Calculated properties

With BEEF-vdW, we obtain for SeO2 in I41/amd an energy relative to the P1 phase of 444.7 meV/atom.
Calculations on LiVRuSi in F-43m (cell parameters taken from LiTaRuSi) with evGW0@r²SCAN yield a theoretical electronic band gap of 0.60 eV.
With r²SCAN+D3(BJ), we obtain for C14H14Cl2N2O4Pt in C2/c (at 1.5 GPa) an atomic volume of 9.8 Å3/atom. Experiment gives C14H14Cl2N2O4Pt (C2/c) at ambient pressure a volume of 10.99 Å³/atom (150 K, diffraction).
Calculations on BaOsN3 in Pmc21 with r2SCAN yield an electronic DOS in a window of about ±0.2 eV centered on the Fermi energy of 0.173 states/eV per atom.
Calculations on Ni7Ge2Si2 in P3m1 with PBEsol yield a theoretical electronic band gap of 0.00 eV.
With r2SCAN, we obtain for SiO2 in P6322 a conduction-band effective mass of 0.57 m₀. As measured, SiO2 (amorphous) has an electron mass of 0.5 m_e (film, tunnelling effective mass, thermally grown thin oxide, Fowler-Nordheim tunnelling).
Calculations on TaIrCo4 in F-43m with MACE-MPA-0 (machine-learned potential) yield a compression modulus of 242 GPa.
Calculations on Mg3RuPd2Sn3 in P-62m with vdW-DF-cx (remark: doubtful) yield an electronic DOS in a window of about ±0.2 eV centered on the Fermi energy of 0.482 states/eV per atom.